Within hybrid DFT (HSE06), Nd3PbN in Pm-3m (remark: doubtful: the cells may be in different spin or electronic states, so their differences needn't come from the stated change) is found to have a density of electronic states g(E) within roughly 0.2 eV on either side of the Fermi level of 1.809 states/eV per atom, a spin polarization ratio near the Fermi energy of 98.66 % and a largest on-site spin moment of 3.439 Bohr magnetons.
Within DFT-LDA, NaO3 in P21 (-0.5% uniaxial strain along [001]) is found to have a density of electronic states g(E) within roughly 0.2 eV on either side of the Fermi level of 1.135 states/eV per atom.
Within r²SCAN+SOC, Y3AsBi2 in P-3m1 is found to have a theoretical band gap of 0.00 eV.
CsIrO2 in R-3m, no. 166 was studied in DFT-LDA, where its theoretical band gap equals 1.22 eV.
In3B3AlAs7 in R3m, no. 160 was studied in MACE-MPA-0 (machine-learned potential), where its atomic volume equals 21.9 Å³ per atom.
SrIn5 in F-43m was studied in DFT (PBEsol) (remark: doubtful), where its ρ(300 K) equals 50.7 micro-ohm cm.
Within DFT (r2SCAN), ZrNb2C in Cmmm, no. 65 is found to have a heat of formation of -0.47 eV atom⁻¹.
In experiments on unstrained BiO2 (C2/c), the volume is 13.98 Å³/atom (diffraction). BiO2 in C2/c (+2% uniaxial strain along [001]) was studied in DFT (r2SCAN), where its atomic volume equals 14.5 Å³ per atom.
In experiments on Si3N4 (P31c), the volume is 10.49 Å³/atom (diffraction). Within DFT (PBEsol), alpha-Si3N4 is found to have an atomic volume of 10.5 Å³ per atom.
Within DFT (r2SCAN), LaRhGa6 in P4/mmm, no. 123 is found to have a phonon-limited basal-plane resistivity at 300 K of 18.66 micro-ohm cm, a phonon-limited resistivity along the c axis at 300 K of 32.28 micro-ohm cm, an electron-phonon coupling parameter of 0.469 and a mean free path le of conduction electrons at 300 K of 7.782 nm.
FeSi-type PtAl ([111] axis strained by +3.6%, remaining dimensions unchanged) was studied in DFT (PBEsol), where its frequency of the lowest Γ-point optical mode (negative values denote imaginary frequencies) equals 86.56 1/cm.
Within DFT (PBEsol), Ag2AlBO4 in I-4, no. 82 is found to have a Voigt–Reuss–Hill shear modulus of 39.44 GPa, a VRH Young's modulus of 109.3 GPa, an elastic constant C11 of 226.2 GPa, an elastic constant C12 of 123.2 GPa and an elastic constant C13 of 138.1 GPa.
Li2CdPbBr6 in R3 was studied in optB88-vdW, where its K0 equals 25 GPa.
VNi in Pm-3m was studied in MS-B86bl, where its density of electronic states g(E) within roughly 0.2 eV on either side of the Fermi level equals 1.187 states/eV per atom, its mean Fermi speed equals 3.058 10⁵ m/s, its spin polarization ratio near the Fermi energy equals 11.02 % and its largest on-site spin moment equals 1.576 Bohr magnetons.
Within hybrid DFT (HSE06), MgCd2ZnO4 in Pmm2, no. 25 is found to have a theoretical band gap of 1.92 eV.
Within hybrid DFT (HSE06), Cs2TiSe3 in Cmcm, no. 63 (ε_biax = -2% in the (010) plane) is found to have a theoretical minimum direct energy gap of 1.650 eV, a ΔE vs. the undeformed cell of 3.836 meV/atom and a mean in-plane stress σ∥ (positive = tensile) of -0.885 GPa.
Mg2ZnCd3Se3Te3 in Cm was studied in DFT (PBEsol) (remark: doubtful), where its average high-frequency dielectric constant equals 7.335 and its long-wavelength refractive index n∞ averaged over polarisation directions equals 2.708.
Rb2Ca2SbBi in P4mm, no. 99 was studied in SevenNet-0 (machine-learned potential) (remark: doubtful: it relaxed to a cell whose proportions differ from the given one's by over 8%), where its heat of formation equals -0.73 eV atom⁻¹.
Within DFT (r2SCAN), Zr2InN MAX phase (ε_biax = -1% in the (11-20) plane) (remark: without LO-TO splitting) is found to have a highest optical phonon frequency at Γ of 523 1/cm.
ScTaAg8 in P4/m was studied in hybrid DFT (HSE06) (remark: without LO-TO splitting), where its highest optical phonon frequency at Γ equals 210 1/cm.
ScLi2Sb in P4/mmm, no. 123 was studied in OFR2, where its density of electronic states g(E) within roughly 0.2 eV on either side of the Fermi level equals 0.309 states/eV per atom and its mean Fermi speed equals 4.008 10⁵ m/s.
YFe2Ge2 in I4/mmm, no. 139 was studied in GAM (remark: doubtful: it relaxed to a cell whose proportions differ from the given one's by over 8%), where its density of electronic states g(E) within roughly 0.4 eV on either side of the Fermi level equals 0.559 states/eV per atom, its spin polarization ratio near the Fermi energy equals -34.06 % and its largest on-site spin moment equals 2.737 Bohr magnetons.
CsCl-type PdAl (ε_biax = +1.2% in the (001) plane) was studied in HISS (remark: doubtful: the k-mesh, or the interpolation on it, may be too coarse), where its ΔE vs. the undeformed cell equals 2.991 meV/atom and its mean in-plane stress σ∥ (positive = tensile) equals 2.694 GPa.
In2AlNAs2 in P3m1, no. 156 was studied in PET-MAD-S 1.6 (machine-learned potential), where its K0 equals 76 GPa.
Within hybrid DFT (HSE06), Sb2Te5 in Fdd2, no. 43 is found to have a theoretical band gap of 0.96 eV.
Within DD-r²SCANH, Mg5CdZn2O8 in P4/mmm (at 5 GPa) is found to have a theoretical minimum direct energy gap of 5.669 eV.
MnGaGe in P4/nmm, no. 129 was studied in HISS, where its theoretical band gap equals 0.00 eV.
Within hybrid DFT (HSE06), InAl3As2Sb2 in R3m, no. 160 (ε_biax = +1.5% in the (0001) plane) is found to have a relative change in the (0001) interplanar spacing of -0.762 %.
Experiment gives ScCo2Sn (Fm-3m) at ambient pressure an ordered moment of 0.55 μB (for Co, magnetization at 5 K). Within optB86b-vdW, L21 ScCo2Sn (under an applied pressure of 20 GPa) is found to have a density of electronic states g(E) within roughly 0.2 eV on either side of the Fermi level of 0.407 states/eV per atom, a mean Fermi speed of 3.753 10⁵ m/s, a spin polarization ratio near the Fermi energy of 59.34 % and a largest on-site spin moment of 0.569 Bohr magnetons.
CdZn3Se3Te in R3m was studied in DFT-LDA, where its heat of formation equals -0.56 eV atom⁻¹.
Within hybrid DFT (HSE06), Sc4Te3 in R-3m, no. 166 is found to have a theoretical band gap of 0.00 eV.
NbVPt2 in P4/mmm, no. 123 was studied in DFT (r2SCAN), where its density of electronic states g(E) within roughly 0.2 eV on either side of the Fermi level equals 0.602 states/eV per atom and its mean Fermi speed equals 5.167 10⁵ m/s.